Formula	Symmetry	Case	Functional	Computed band gap [eV]	experimental value
TiHfCN	I-4m2	-	PBEsol+DMFT	0.0	-
Pb2TiF8	C2/m	in the Sn2TiF8 lattice	TASK	3.8	-
Ga5PAs4	I-4m2	biaxially strained by -0.8% in the (001) plane	HSE06 hybrid DFT	1.6	unstrained Ga5PAs4 (alloy, F-43m): band gap 1.62 eV (300 K)
ReMoB2	Amm2	-	HSEsol	0.0	-
TiV3Ru4	P4/mmm	-	DFT (PBEsol)	0.0	-
Na2KPS4	I-42m	on the lattice of Na2TlPS4	HSE06 hybrid DFT	3.8	-
TiRu	P4/mmm	-	HISS	0.0	TiRu (B2, Pm-3m): band gap 0 eV (a metal, no gap)
Ba3SiSe3SO	Cm	-	HSE06 hybrid DFT	3.6	-
SrNbNO2	Ima2	-	rev-vdW-DF2	1.3	SrNbNO2 (alloy, I4/mcm): band gap 1.9 eV (optical absorption edge)
AgNi7	P4/mmm	in the AgCu7 lattice	PBEsol+DMFT	0.0	-
CaZrHf2O7	C2	-	DSH	7.7	-
rock-salt gallium mononitride	Fm-3m	uniaxial [001] strain of -2%	PBEsol+SOC	0.4	unstrained GaN (hexagonal, P63mc): band gap 3.36 eV (300 K)
CdSiN2	I-42d	-2.25% biaxial strain parallel to (001), zero out-of-plane strain	PBE0	4.0	-
MoAlSi	P3212	-	DFT (PBEsol)	0.0	-
cadmium(II) telluride	-	uniaxial [001] strain of +3%	DFT-LDA	0.3	unstrained CdTe (F-43m): band gap 1.56 eV (0 K)
Cs2GeF2Cl4	I4/mmm	-	HSE06 hybrid DFT	4.6	-